First-principles data

Task: estimate the revTPSS result for Pb2ZnSeTe2 (space group P3m1, no. 156).
Answer: theoretical band gap 0.56 eV

Q: What does PBE give for WVO4 (space group Pmma, no. 51) (uniaxial ε_[100] = +1%, ε⊥ = 0)?
A: The average distance from each atom to its closest neighbor is 1.875 Å, the shortest W nearest-neighbour distance is 1.887 Å and the maximum first-shell bond length around tungsten is 1.993 Å.

Q: What does LDA give for ordered AlSe0.625S0.375 (space group P3m1, no. 156) (remark: doubtful: it includes the strain energy of another functional's geometry)?
A: The formation enthalpy is -0.81 eV/atom.

Q: What does PBE give for TiGeO4 (space group Cmmm) (remark: doubtful)?
A: The low-frequency dielectric constant is 151.5.

Task: estimate the r2SCAN result for InPS4 (space group I-4) (at 3 GPa).
Answer: theoretical Eg (direct) 2.839 eV
As measured, InPS4 (I-4) at ambient pressure has a band gap of 3.44 eV.

Q: What does Tersoff (force field) give for GeSi5 (space group Imm2)?
A: The volume per atom is 20.4 Å3/atom.

Task: estimate the GFN1-xTB (tight binding) result for CoNiSi4 (space group R-3m, no. 166) (+2% [11-20] uniaxial strain).
Answer: volume per atom 14.3 Å3/atom

Q: What does PBEsol give for ordered Ge0.5Si0.5O2 (space group C2221, no. 20) (+1% biaxial (010) strain at constant perpendicular cell length) (remark: without LO-TO splitting)?
A: The highest-frequency Γ mode without LO–TO splitting is 1093 1/cm.

Task: estimate the PET-OMAD-S (machine-learned potential) result for Si2Ge2C (space group Cm, no. 8).
Answer: G_Hill 66.20 GPa, VRH-averaged elastic modulus E 164.8 GPa, Hill-averaged Poisson ratio 0.245, empirically predicted hardness HV 9.996 GPa, polycrystalline longitudinal sound velocity 6.761 km/s and polycrystalline shear wave velocity 3.930 km/s

Task: estimate the GFN1-xTB (tight binding) result for B3 aluminum arsenide (+1.5% [001] uniaxial strain).
Answer: volume per atom 21.8 Å3/atom
In experiments on unstrained AlAs (F-43m), the volume is 22.67 Å³/atom (diffraction).

Q: What does LDA give for spinel iron orthotitanate (space group Fd-3m, no. 227)?
A: The net magnetic moment μ is 1.14 μB per atom.
Experiment gives it a saturation moment per atom of 0.0514 μB (spinel).

Q: What does revPBE+D3(BJ) give for ordered Mg0.5Zn0.5O (space group P-6m2, no. 187) (-0.8% [0001] uniaxial strain)?
A: The E(ε) − E(0) is 0.382 meV per atom and the σ_uniaxial (tensile > 0) is -1.437 GPa.

Task: estimate the WC result for LiAuAgAl (space group F-43m, no. 216).
Answer: theoretical band gap 0.00 eV

Task: estimate the AM05 result for TaSbO5 (space group P2/m, no. 10) (+2.4% biaxial (001) strain at constant perpendicular cell length).
Answer: ⟨σ∥⟩ (tension positive) 9.519 GPa

Q: What does PBEsol give for IrSi (space group Pm-3m)?
A: The volume per atom is 13.2 Å3/atom.
When IrSi (Pnma) is measured, the volume is 13.99 Å³/atom (diffraction).

Task: estimate the PET-OMAD-S (machine-learned potential) result for ordered W0.25Mo0.75N (space group P2/m, no. 10) (+1.2% biaxial strain parallel to (010)).
Answer: E(ε) − E(0) 5.825 meV per atom and ⟨σ∥⟩ (tension positive) 7.794 GPa